Computed values

crystal, symmetry, case, experiment, functional, remark, result
rhombohedral Al2 As1 Bi3 In2, R3m, -, -, DFT-r2SCAN, "doubtful: two programs disagree under PBEsol; metallic, and in good metals electrons carry most of the heat; the lattice part leaves out scattering by electrons, so may be too high", "mean phonon thermal conductivity κph at a temperature of 300 K 6.022 W/m-K; lattice thermal conductivity perpendicular to the c axis at room temperature 7.260 W/m-K; isotopically pure lattice thermal conductivity κ_pure at room temperature, averaged over x, y and z 6.024 W/m-K"
rhombohedral Al3 As3 In4 P4, R3m, -, -, DFT-PBEsol, without LO-TO splitting, highest-frequency Γ mode without LO–TO splitting 440 cm-1
In4GaP4Sb, R3m, -, -, SevenNet-l3i5 (machine-learned potential), -, cell volume per atom 27.1 A^3/atom
In2Ga2AlN5, I-4m2, -, -, PET-OMat-S (machine-learned potential), -, arithmetic mean of the Voigt and Reuss shear moduli 82.11 GPa; Hill-averaged Young's modulus 208.1 GPa; C11 282.6 GPa; C12 45.54 GPa; C13 116.7 GPa; C33 215.8 GPa
orthorhombic Ag1 B1 Hg2 S1 Se3, Pmn2_1, -, -, DFT-HSE06, -, mass density 7.032 g cm⁻³; average nearest-neighbor distance ⟨dNN⟩ 2.226 Å; length of lattice vector a 8.114 Å; b-axis lattice constant 6.957 Å; length of lattice vector c 6.599 Å; mean shortest distance from S to any other atom 1.907 Å
PtSBr2, P21/m, -, -, TPSS, -, harmonic average of the effective mass of holes over crystal directions 1.318 m_e
Sn2GeSi7, R3m, -, -, DFT-HSE06, -, calculated bandgap energy 0.59 eV
orthorhombic Ca6 Ge1 O2 Si1, Imm2, -, -, DFT (LDA), -, cell volume per atom 19.6 A^3/atom
rhombohedral Ba1 Ga1, R-3m, under uniaxial strain of +1.5% in the [11-20] direction, -, DFT-r2SCAN, -, lowest optical phonon frequency at Γ (imaginary shown as negative) 32.61 cm-1
orthorhombic Bi1 O4 Se2 Y3, Amm2, -, -, DFT-HSE06, -, average distance between Y and its 4 nearest neighbours 2.231 Å
CoPdZn2N, P4/mmm, -, -, DFT-PBEsol, -, lowest optical phonon frequency at Γ (imaginary shown as negative) 70.30 cm-1
hexagonal Cu3 Ir2 Pt1, P-6m2, "(0001) biaxial strain, ε∥ = +2.25%, ε⊥ = 0", -, DFT-r2SCAN, -, electronic DOS in a window of about ±0.2 eV centered on the Fermi energy 1.134 states/eV per atom; energy difference ΔE with respect to the unstrained lattice 24.26 meV/atom; mean in-plane stress (negative in compression) 11.94 GPa
orthorhombic magnesium selenate (MgSeO4), Pmn2_1, -, -, BLYP, doubtful: it includes the strain energy of another functional's geometry, structural energy difference relative to the Cmcm form 43.73 meV/atom
LiCuGa2SeS3, Cm, -, -, DFT-PBEsol, -, CBM effective mass 0.18 m_e
CdZn3Se3Te, R3m, -, -, Stillinger-Weber (force field), -, cell volume per atom 25.4 A^3/atom
MgGeO3, Pmma, -, "MgGeO3 (R-3): highest zone-centre phonon = 722 cm⁻¹ (powder, Raman and infrared spectroscopy)", rev-vdW-DF2, without LO-TO splitting, highest-frequency Γ mode without LO–TO splitting 842 cm-1
rhombohedral Mg1 P1 Se3, R-3, -, -, DFT (LDA), -, E_form -0.60 eV per atom
monoclinic Hf1 O4 Zn2, C2/m, biaxially strained by -0.5% in the (010) plane, -, DFT-PBEsol, without LO-TO splitting, highest-frequency Γ mode without LO–TO splitting 730 cm-1
tetragonal Al2 Ga1 N3, I-4m2, under uniaxial strain of -4.5% in the [001] direction, -, DFT-PBEsol, without LO-TO splitting, highest-frequency Γ mode without LO–TO splitting 754 cm-1
monoclinic Na1 O3 Ru1, P2_1/m, -, -, optPBE-vdW, -, cell volume per atom 12.2 A^3/atom
monoclinic palladium diselenide (PdSe2), P2_1/c, external pressure of 2 GPa, "PdSe2 (distorted pyrite-type orthorhombic, Pbca) at ambient pressure: band gap = 0.4 eV", DFT-PBEsol, -, calculated bandgap energy 0.00 eV
triclinic Br1 Cl3 Cs1 O1 V1, P1, biaxially strained by +1% in the (100) plane, -, DFT-HSE06, -, calculated bandgap energy 2.22 eV
Ir2CoAl4, R-3m, -, -, DFT-HSE06, -, calculated bandgap energy 0.00 eV
cubic Hf1 Mn1 Pd1 Rh1, F-43m, -, -, DFT-HSE06, -, cell volume per atom 16.4 A^3/atom
tetragonal Sb1 Sc2 Se1, P4/mmm, -, -, DFT-r2SCAN, -, mass density 5.208 g cm⁻³; average nearest-neighbor distance ⟨dNN⟩ 2.851 Å; length of lattice vector a 4.031 Å; length of lattice vector c 5.702 Å; average distance from the Sb site to its 6 nearest neighbors 2.851 Å
trigonal Ag1 F6 Ge1 Tl1, P312, -, -, SevenNet-l3i5 (machine-learned potential), -, cell volume per atom 19.0 A^3/atom
Ge9C, R3m, -, -, DFT-r2SCAN, -, E_form 0.28 eV per atom
trigonal Cr1 F6 In1 Pb1, P3, -, -, DD-r2SCANH, -, calculated bandgap energy 4.05 eV
rhombohedral Cu1 Ga1 La1 Ni1, R3m, -, -, DFT-HSE06, -, "C13 49.20 GPa; C33 107.4 GPa; C44 26.65 GPa; isotropic Poisson ratio (VRH) 0.320; longitudinal sound velocity vl (polycrystalline) 4.168 km s⁻¹; speed of sound (shear waves, polycrystal) 2.143 km s⁻¹"
rock-salt sodium fluoride, Fm-3m, biaxially strained by -3% in the (111) plane, "unstrained NaF (Fm-3m): volume = 12.44 Å³/atom (303 K, diffraction)", DFT (LDA), -, cell volume per atom 11.1 A^3/atom
rhombohedral O2 Rb1 Tl1, R3m, with the lattice vectors of KTlO2, -, DFT-HSE06, -, calculated bandgap energy 2.34 eV
orthorhombic Cd4 S3 Te1, Pmn2_1, -, -, Stillinger-Weber (force field), -, cell volume per atom 26.9 A^3/atom